Calculated properties

We ran PET-OMAD-S+D3(BJ) (machine-learned potential) on a sheet of Sb3GaSe4Te2 (+6% biaxial strain in its plane) (remark: without LO-TO splitting) and found that its highest optical phonon frequency at Γ is 232 cm^-1.
When Al5Co2MnPtCu in #6 is calculated with TPSS, the total magnetic moment per atom is 0.20 μB per atom.
When Hg3S2Se in #156 (3 GPa) is calculated with PBE0, the calculated electronic band gap is 0.51 eV.
When Ge2N2O in Cmc21 (-1% uniaxial strain along [001]) is calculated with PBE0@PBE, the calculated electronic band gap is 5.12 eV.
We ran PBE on Si2CO6 in #5 and found that its unit cell dimension a is 7.670 Å, its b is 4.887 Å, its length of lattice vector c is 5.149 Å, its ρ is 2.825 g cm⁻³, its average nearest-neighbor distance is 1.499 Å and its β (conventional cell) is 90.95 deg.
We ran r2SCAN on Sb4Se3SI4 in #6 (+2% axial strain along [100] at fixed cross-section) and found that its calculated electronic band gap is 1.58 eV.
When CuSnO2 in #99 is calculated with PBE+D3(BJ), the ρ is 5.815 g cm⁻³, the average nearest-neighbor distance is 2.032 Å, the unit cell dimension a is 3.847 Å, the length of lattice vector c is 4.134 Å and the avg. NN distance at the Cu site (4 neighbors) is 1.955 Å.
When GaAlO3 in #8 is calculated with PBE+D3(BJ) (remark: doubtful), the hole effective mass mh* harmonically averaged over directions is 3.762 mₑ.
We ran rigid-ion Morse (force field) on ZnZrO3 (zinc zirconate) in #161 (remark: without LO-TO splitting) and found that its highest optical phonon frequency at Γ is 866 cm^-1.
When KAlF4 in I-4m2 (+3% shear strain between [100] and [001]) is calculated with HSE06+D3(BJ)-ATM, the calculated smallest direct gap is 8.614 eV.
Experimentally, SrTiO3 (Pm-3m) has a volume of 11.91 Å³/atom (diffraction). When SrTiO3 (strontium titanate) in #99 is calculated with PBE, the volume per atom is 12.2 Å^3/atom.
Experimentally, W (Im-3m) has a C44 of 151.4 GPa (single crystal), a Poisson's ratio of 0.283 (298 K), a longitudinal speed of sound of 5180 m/s (298 K, annealed), a transverse speed of sound of 2.86 km/s (298 K) and a Debye temperature of 400 K (compiled low-temperature limit). When W in Im-3m is calculated with PBEsol, the C44 is 146.3 GPa, the Poisson's ratio (Voigt–Reuss–Hill average) is 0.297, the longitudinal acoustic velocity (polycrystalline average) is 5.265 km s⁻¹, the vt (polycrystal) is 2.827 km s⁻¹ and the Debye temperature from elastic wave velocities is 376.6 K.